Formula & Symmetry & Case & Theory & Remark & Result & experiment \\
\hline
MnHgF$_2$ & C2/m & (001)-plane biaxial strain: +2% & DFT (r2SCAN) & - & magnetic moment per atom 0.0 μ_B/atom & - \\
MnH12TeO9 & R3, #146 & at 3 GPa & hybrid DFT (HSE06) & - & largest atomic spin magnetic moment 4.628 μ_B & - \\
VCu2Ge & I4/mmm & +2% uniaxial strain along [110] & SevenNet-0 (machine-learned potential) & - & atomic volume 13 Å3/atom & - \\
YSc$_2$SnC & P4/mmm & - & DFT-PBEsol & - & heat of formation -0.8 eV/atom & - \\
LaSc$_3$As$_4$Se$_4$ & Pm & (010)-plane biaxial strain: +1.5% & DFT (r2SCAN) & - & atomic volume 22 Å3/atom & - \\
HfInS2 & R-3m & - & DFT (r2SCAN) & - & unit-cell parameter a 3.553 Å; c-axis length 26.89 Å; crystallographic density D$_x$ 6.056 g/cm³; average nearest-neighbor distance 2.649 Å & - \\
ordered TiBr$_{1.5}$Cl$_{0.5}$I & Pm & [001], [010] shear strain component = +1.5% & HSE06+D3 & - & average nearest-neighbor distance 2.539 Å; minimum first-shell distance around I 2.715 Å; distance from iodine to the furthest atom in its first coordination sphere 2.827 Å & - \\
MgHg$_2$SSe$_2$ & Cmc2$_1$ & - & DFT (LDA) & doubtful: it includes the strain energy of another functional's geometry & heat of formation -0.6 eV/atom & - \\
In$_3$GeN & Pm-3m & at a pressure of 12 GPa & WC & - & DOS within ~0.2 eV of E$_F$ 0.203 states/eV per atom & - \\
ordered FeAl$_{1.5}$Ga$_{0.5}$ & C2 & - & AM05 & - & heat of formation -0.3 eV/atom & - \\
La$_2$CuSn$_6$ & Amm2 & (001)-plane biaxial strain: +2% & DFT (r2SCAN) & - & theoretical band-gap energy 0.0 eV & - \\
MgIr$_2$CoC & P4/mmm & - & DFT-PBEsol & - & DOS within ~0.2 eV of E$_F$ 0.618 states/eV per atom; near-E$_F$ spin polarization 3.10 %; Voigt–Reuss–Hill shear modulus 123.3 GPa; modulus of elasticity (Hill average) 315.6 GPa; stiffness matrix element C11 519.4 GPa; stiffness matrix element C12 156.2 GPa & - \\
Hf2BiN & R3m & - & vdW-DF2 & - & heat of formation -0.6 eV/atom & - \\
Fe3Al & Fm-3m & -1.2% uniaxial strain along [111] & DFT (LDA) & doubtful & MAE per atom (> 0 for easy axis) 0.007 meV atom⁻¹; K$_u$ 0.105 MJ/m³; m$_L$ (most magnetic element) 0.017 μ_B; strain energy E$_s$ 2.016 meV atom⁻¹; axial stress under uniaxial loading (tensile positive) -5.376 GPa & unstrained Fe3Al (D03, Fm-3m): magnetic anisotropy constant -0.019 MJ/m³ (80 K, ordered) \\
Ti$_6$NiAl & Pm-3 & (001)-plane biaxial strain: +1% & PET-OMAD-S (machine-learned potential) & - & strain energy E$_s$ 2.055 meV atom⁻¹; ⟨σ$_∥$⟩ (tension positive) 2.137 GPa & - \\
Cr$_3$GaTiSe$_8$ & R3m & uud spin arrangement & M06-SX & - & magnetic moment per atom 0.2 μ_B/atom & - \\
Ga5P2AsSb2 & I-4m2 & on the lattice of In5P2AsSb2 & PET-OMAD-S+D3(BJ) (machine-learned potential) & - & bulk modulus 22 GPa & - \\
PdAuAl2 & Fm-3m & - & hybrid DFT (HSE06) & - & theoretical band-gap energy 0.0 eV & - \\
Hf$_2$VS$_4$Te$_2$ & Cm & - & HSE03 & - & largest atomic spin magnetic moment 1.780 μ_B & - \\
PrMo$_2$Si$_2$C & P4/mmm & (001)-plane biaxial strain: -2.25% & r2SCAN+rVV10 & - & atomic volume 16 Å3/atom & unstrained PrMo2Si2C (P4/mmm): volume 16.01 Å³/atom (295 K, diffraction) \\
SiO2 & Ama2 & at 12 GPa & DFT-PBEsol & - & m$_e$* 0.48 mₑ & SiO2 (amorphous): electron mass 0.5 m_e (film, tunnelling effective mass, thermally grown thin oxide, Fowler-Nordheim tunnelling) \\
C7H7NO3S & P-1 & - & B3PW91 & - & theoretical band-gap energy 3.3 eV & - \\
SrMg2Cu & Cmcm & - & DFT (r2SCAN) & - & unit-cell parameter a 4.321 Å; unit-cell edge length b 11.31 Å; c-axis length 8.273 Å; crystallographic density D$_x$ 3.284 g/cm³; average nearest-neighbor distance 2.873 Å & - \\
ordered HgS$_{0.25}$Se$_{0.75}$ & P3m1 & constrained to the Cd$_4$SSe$_3$ lattice & DFT-PBEsol & - & theoretical band-gap energy 0.0 eV & - \\
RbNdS$_2$ & R-3m & [0001], [11-20] shear strain component = +1.5% & DFT-PBEsol & - & average nearest-neighbor distance 2.922 Å; minimum first-shell distance around Nd 2.799 Å; distance from neodymium to the furthest atom in its first coordination sphere 2.810 Å & - \\
Cs$_2$PdF$_3$Br & Amm2 & - & hybrid DFT (HSE06) & - & theoretical smallest direct gap 3.448 eV & - \\
UNi2In & Fm-3m & +3.6% biaxial strain in the (001) plane & DFT (r2SCAN) & - & DOS within ~0.2 eV of E$_F$ 1.471 states/eV per atom; avg. Fermi velocity v$_F$ 1.770 10⁵ m/s; strain energy E$_s$ 31.89 meV atom⁻¹; ⟨σ$_∥$⟩ (tension positive) 8.321 GPa & - \\
BaSr$_2$Hg$_4$ & Immm & (001)-plane biaxial strain: -3% & DFT (r2SCAN) & - & DOS within ~0.2 eV of E$_F$ 0.724 states/eV per atom; strain energy E$_s$ 7.754 meV atom⁻¹; ⟨σ$_∥$⟩ (tension positive) -1.236 GPa & - \\
LaTaP$_2$ & R-3m & - & hybrid DFT (HSE06) & - & DOS within ~0.2 eV of E$_F$ 0.272 states/eV per atom; avg. Fermi velocity v$_F$ 5.718 10⁵ m/s & - \\
ordered W$_{0.5}$Mo$_{0.5}$IrRu$_2$ & Amm2 & - & PET-OMat-S (machine-learned potential) & - & min. optical phonon freq. at Γ (imag. as negative) 103.3 cm-1 & - \\
NbTa$_2$W$_8$ & C2/m & - & hybrid DFT (HSE06) & - & DOS within ~0.4 eV of E$_F$ 0.350 states/eV per atom & - \\
iron(III) iodide & P-31m & - & rVV10 & doubtful & stiffness matrix element C11 26.55 GPa; stiffness matrix element C12 21.92 GPa; stiffness matrix element C13 1.90 GPa; stiffness matrix element C33 22.43 GPa; stiffness matrix element C44 0.52 GPa & - \\